Simulation summary

AuCoP (space group #129) / DFT (r2SCAN) / ΔH_f -0.05 eV atom⁻¹
Tl2Cu6SeS3 (space group Cm) / DFT (PBEsol) / ΔH_f -0.22 eV atom⁻¹
ZrHfTiO (space group #71) / MACE-MPA-0 (machine-learned potential) / ΔH_f -1.44 eV atom⁻¹
LiRhNiIn (space group #216) / DFT (PBEsol) / ΔH_f -0.22 eV atom⁻¹
Ca3In2Al (space group P4/mmm) / BEEF-vdW / ΔH_f -0.36 eV atom⁻¹
TiNiGe (space group #187) / AM05 / ΔH_f -0.67 eV atom⁻¹
KBC (space group #194) / DFT (PBEsol) / ΔH_f 0.20 eV atom⁻¹
KLiGeCl6 (space group F-43m) / hybrid DFT (HSE06) / ΔH_f -1.29 eV atom⁻¹
CuInSiTe4 (space group I-4) / MACE-MPA-0 (machine-learned potential) / ΔH_f -0.21 eV atom⁻¹
Ti2InSb3 (space group #115) / LAK / ΔH_f -0.15 eV atom⁻¹
BaAl2TiO6 (space group #148) / WC (remark: doubtful: it includes the strain energy of another functional's geometry) / ΔH_f -3.05 eV atom⁻¹
K2AgIrH6 (space group #164) / rev-vdW-DF2 / ΔH_f -0.27 eV atom⁻¹
YAlB (space group #63) / AM05 / ΔH_f -0.22 eV atom⁻¹
TiNbIn2 (space group #123) / DFT (r2SCAN) / ΔH_f -0.17 eV atom⁻¹
Sc3VO4Cl4 (space group Fmm2) / r2SCAN+D3(BJ) / ΔH_f -3.04 eV atom⁻¹
Mg2InSc3Cu6 (space group #71) / optB88-vdW (remark: doubtful: it includes the strain energy of another functional's geometry) / ΔH_f -0.28 eV atom⁻¹
LaGaOTe2 (space group Pca21) / DFT (r2SCAN) / ΔH_f -1.78 eV atom⁻¹
InGaB2P3Sb (space group #8) / DFT (r2SCAN) / ΔH_f -0.05 eV atom⁻¹
In3Al3As2Sb4 (space group #156) / PET-MAD-S 1.6 (machine-learned potential) / ΔH_f -0.29 eV atom⁻¹
NbTe2 (space group #194) / optB88-vdW / ΔH_f -0.49 eV atom⁻¹
Pt2Al (space group #36) / MACE-MPA-0 (machine-learned potential) / ΔH_f -0.69 eV atom⁻¹ [experiment: Pt2Al (Pmma): formation enthalpy -264 kJ/mol (quoted from the de Boer 1988 and Pretorius 1991 compilations)]
Sr2AuN (space group R3m) / SCAN (remark: doubtful: it includes the strain energy of another functional's geometry) / ΔH_f -0.79 eV atom⁻¹
C2Br4S2 (space group P21/c) / HSE06+D3(BJ) / ΔH_f 0.10 eV atom⁻¹
VHfTaC3 (space group #164) / hybrid DFT (HSE06) (remark: doubtful: it includes the strain energy of another functional's geometry) / ΔH_f -0.75 eV atom⁻¹